Calculated properties

When platinum monoboride [P63/mmc] (at the lattice parameters of LiB) is calculated with optB88-vdW, the density of states within about 0.2 eV of the Fermi level is 0.364 states/eV per atom and the mean Fermi velocity is 6.328 10⁵ m/s. When Ti2VCu3 [P3m1] (at 8 GPa) is calculated with WC, the density of states within about 0.2 eV of the Fermi level is 0.811 states/eV per atom. When In3 Ni2 [P-3m1] (biaxially strained by -2% in the (0001) plane) is calculated with r2SCAN+rVV10, the density of states within about 0.2 eV of the Fermi level is 0.312 states/eV per atom. When Ge3 Ni1 Y1 [Cmmm] is calculated with LAK (remark: doubtful), the density of states within about 0.2 eV of the Fermi level is 0.283 states/eV per atom. When Ge2 Pb1 Si1 [R3m] (uniaxial strain ∥ [0001]: +2.4%) is calculated with WC, the density of states within about 0.2 eV of the Fermi level is 0.168 states/eV per atom and the mean Fermi velocity is 6.655 10⁵ m/s. Experimentally, Cs (Im-3m) has a shear modulus of 0.647 GPa (A2 (bcc)), a Young's modulus of 1.7 GPa (bcc, 298 K), a C11 of 2.47 GPa (bcc) and a C12 of 2.06 GPa (cubic, single crystal, 78 K). When cesium [Im-3m] is calculated with DFT-PBE, the density of states within about 0.2 eV of the Fermi level is 1.280 states/eV per atom, the mean Fermi velocity is 5.456 10⁵ m/s, the shear modulus (Hill average) is 0.62 GPa, the Young's modulus (Hill average) is 1.68 GPa, the elastic constant C11 is 2.18 GPa and the elastic constant C12 is 1.84 GPa. We ran DFT-PBEsol on Au3 Pd3 Sn2 [Pmm2] (biaxially strained by -2.4% in the (001) plane) and found that its density of states within about 0.2 eV of the Fermi level is 0.416 states/eV per atom, its energy relative to the unstrained cell is 5.545 meV/atom and its mean in-plane stress, positive in tension is -2.256 GPa. When Ag2AuSn [P3m1] is calculated with SCAN (remark: doubtful), the density of states within about 0.2 eV of the Fermi level is 0.294 states/eV per atom and the mean Fermi velocity is 11.04 10⁵ m/s. When Ti [Fm-3m] is calculated with DFT-PBEsol, the density of states within about 0.2 eV of the Fermi level is 1.647 states/eV per atom and the mean Fermi velocity is 3.551 10⁵ m/s. We ran DFT-PBEsol on a two-dimensional structure of Se3 Te1 V1 Zr1 and found that its density of states within about 0.2 eV of the Fermi level is 0.560 states/eV per atom, its spin polarisation near the Fermi level is 58.23 % and its largest spin moment on one atom is 1.125 μB. We ran DFT-PBE on Ba2 Bi1 Nb1 O6 [P4/mmm] and found that its density of states within about 0.2 eV of the Fermi level is 0.121 states/eV per atom. When TaGe2 [I4/mmm] is calculated with DFT-PBEsol, the density of states within about 0.2 eV of the Fermi level is 0.273 states/eV per atom and the mean Fermi velocity is 7.903 10⁵ m/s. We ran TPSS on Cd2SSe [R-3m] (remark: doubtful) and found that its density of states within about 0.2 eV of the Fermi level is 0.059 states/eV per atom. Measurements on AuMnSn (F-43m) find an ordered moment of 3.8 μB (for Mn). When C1b AuMnSn is calculated with DFT-PBE, the density of states within about 0.2 eV of the Fermi level is 0.285 states/eV per atom, the mean Fermi velocity is 8.326 10⁵ m/s, the spin polarisation near the Fermi level is 35.68 % and the largest spin moment on one atom is 3.993 μB. We ran DFT-r2SCAN on As1 B1 Ga1 Sb1 [P3m1] and found that its density of states within about 0.2 eV of the Fermi level is 0.374 states/eV per atom and its mean Fermi velocity is 8.916 10⁵ m/s. We ran DFT (LDA) on Co6 Mo1 W1 [P-6m2] and found that its density of states within about 0.2 eV of the Fermi level is 0.982 states/eV per atom, its spin polarisation near the Fermi level is -0.19 % and its largest spin moment on one atom is 0.163 μB.